At the r2SCAN level, Rb17CuC18O18N18 (C2) shows a cell volume per atom of 16.3 Å³ per atom.
At the r2SCAN level, Zr3O3N2 (C2) shows a cell volume per atom of 14.4 Å³ per atom.
According to r2SCAN, Ta12Nb3Hg3N7 (C2/m) has a cell volume per atom of 14.6 Å³ per atom.
According to r2SCAN, TbMg2 (P63/mmc) has a cell volume per atom of 26.0 Å³ per atom. When it is measured, the volume is 26.26 Å³/atom (diffraction).
According to r2SCAN, Sc2Rh3Cd2 (I4/mmm) has a cell volume per atom of 17.1 Å³ per atom.
According to r2SCAN, Na2SnSe2 (P2/c) has a cell volume per atom of 27.6 Å³ per atom.
According to r2SCAN, Sc3Sb5O12 (I-43m) has a cell volume per atom of 14.2 Å³ per atom.
According to r2SCAN, CdAl2O4 (R3m) has a cell volume per atom of 10.8 Å³ per atom.